Simulation summary

Crystal  Symmetry  Functional  Volume [Å3/atom]  measured
ZrTa₃W₈  P3m1, trigonal  EAM (force field)  18  -
Mg2HfO4  C2/m  PBEsol  13  -
Mg₄YPt₅  P4/mmm, tetragonal  r2SCAN  17  -
CuPt₃Co₄O₈  R-3m, rhombohedral  r2SCAN  10  -
Fe6BSiGe  P-6  PBEsol  11  -
Cs₂SrPb₂Se₄  C2/m, monoclinic  PBEsol  35  -
vanadium oxytrifluoride  Cmc2₁, orthorhombic  HSE06+D3  14  VOF3 (P21/c): volume = 13.02 Å³/atom (183 K, diffraction)
CoNi₅  P4/mmm, tetragonal  CHGNet 0.3.0 (machine-learned potential)  11  -